Simulation summary

[r2SCAN+SOC] tetragonal thorium diarsenide: atomic volume = 24 Å³ per atom [experiment: volume = 23.86 Å³/atom (diffraction)]
[DFT-PBEsol] ScSr2VO6 (P4/mmm): electronic DOS in a window of about ±0.2 eV centered on the Fermi energy = 0.113 states/eV per atom
[GW (G0W0 from PBE)] SnS2 (I-42d): calculated bandgap energy = 2.7 eV [experiment: SnS2 (berndtite, P-3m1): band gap = 2.1 eV]
[DFT-PBEsol] GeNb₂O₆ (R3) (remark: doubtful): directional harmonic mean hole mass ⟨1/mh*⟩⁻¹ = 5.746 mₑ
[DFT-PBEsol] TiVO4 (I41md): E_form = -2.8 eV/atom
[DFT-PBE] SnSiGe (Cm): unit-cell parameter a = 13.88 angstrom, unit cell dimension b = 4.204 angstrom, lattice parameter c = 5.975 angstrom, density = 4.616 g cm⁻³, mean distance to the closest neighbouring atom = 2.497 angstrom, lattice angle β of the conventional cell = 115.1 °
[DFT (r2SCAN)] Al₃PAs₂ (Cm) (remark: doubtful: it includes the strain energy of another functional's geometry): total energy with respect to the Imm2-ordered phase = 1.674 meV atom⁻¹
[DFT-PBE] CaNiHg (Pnma): unit-cell parameter a = 7.227 angstrom, unit cell dimension b = 4.239 angstrom, lattice parameter c = 8.216 angstrom
[PET-OMat-S (machine-learned potential)] VCoSi (F-43m): frequency of the lowest Γ-point optical mode (negative values denote imaginary frequencies) = 296.1 cm^-1
[hybrid DFT (HSE06)] Hf₂GeTiO₈ (C222), at the lattice parameters of Hf₂ZrTiO₈: calculated minimum direct band gap = 4.403 eV
[DFT-PBE] MoSeTe, freestanding sheet: IP = 5.0 eV
[RPBE] Ag (silver) (I4/mmm): electronic DOS in a window of about ±0.2 eV centered on the Fermi energy = 0.276 states/eV per atom, mean Fermi velocity ⟨vF⟩ = 14.16 10⁵ m/s
[SevenNet-0 (machine-learned potential)] TiAlO3 (R32): E_form = -2.9 eV/atom
[DFT-PBEsol] MgCdSnGeO₆ (R3), (0001) in-plane biaxial strain of -3%: directional harmonic mean hole mass ⟨1/mh*⟩⁻¹ = 1.635 mₑ, ΔE vs. the undeformed cell = 24.24 meV atom⁻¹, half-trace of the in-plane stress tensor (compression negative) = -11.94 GPa
[SevenNet-l3i5+D3(BJ) (machine-learned potential)] KLaSn2O6 (P4/mmm), +3% uniaxial strain along [001], other dimensions held: ΔE vs. the undeformed cell = 10.24 meV atom⁻¹, tension-positive uniaxial stress = 7.628 GPa
[DFT-PBE] TaMoS₄, freestanding sheet: mean distance to the closest neighbouring atom = 2.436 angstrom, geometric thickness (center to center of the outermost atoms) = 3.123 angstrom, unit-cell parameter a = 3.275 angstrom, unit cell dimension b = 5.684 angstrom, average S-site bond length (3 nearest neighbors) = 2.447 angstrom